Simulation summary

AlGaN2 (P3m1), +1% biaxial strain in the (0001) plane; PBEsol (remark: without LO-TO splitting); highest zone-center phonon: 692 cm-1
PtS (P42/mmc), at 10 GPa; PBEsol (remark: without LO-TO splitting); highest zone-center phonon: 516 cm-1
NaAs3 (R-3m); PBEsol (remark: without LO-TO splitting); highest zone-center phonon: 342 cm-1
hexagonal ZnS, +1% uniaxial strain along [0001]; PET-OMat-S (machine-learned potential) (remark: without LO-TO splitting); highest zone-center phonon: 316 cm-1 [experimental value: unstrained ZnS (F-43m): highest zone-centre phonon = 278 cm⁻¹ (at 16 K, by Raman scattering)]
Cs2TeI6 (Fm-3m); PBEsol (remark: without LO-TO splitting); highest zone-center phonon: 162 cm-1
zinc-blende CdSe (F-43m); PBE (remark: without LO-TO splitting); highest zone-center phonon: 155 cm-1 [experimental value: zone-centre TO phonon = 169 cm⁻¹ (zincblende, 300 K)]
TaKO3 (Pm-3m); PBEsol (remark: without LO-TO splitting); highest zone-center phonon: 533 cm-1 [experimental value: highest zone-centre phonon = 543 cm⁻¹ (powder, 300 K, infrared reflectivity)]
CuKTe (P4/nmm); PBEsol (remark: without LO-TO splitting); highest zone-center phonon: 153 cm-1
Pd2YSi2 (I4/mmm); PET-OMAD-S (machine-learned potential) (remark: without LO-TO splitting); highest zone-center phonon: 443 cm-1
cubic Rb2S; PBEsol (remark: without LO-TO splitting); highest zone-center phonon: 147 cm-1
tetragonal TiPbO3 (P4mm), -2.4% biaxial strain in the (001) plane; PBEsol (remark: without LO-TO splitting); highest zone-center phonon: 739 cm-1 [experimental value: unstrained TiPbO3 (tetragonal perovskite, P4mm): highest zone-centre phonon = 626.8 cm⁻¹ (ceramic, 300 K, unpolarised Raman)]
Heusler TiNi2Ga (Fm-3m); PBEsol (remark: without LO-TO splitting); highest zone-center phonon: 256 cm-1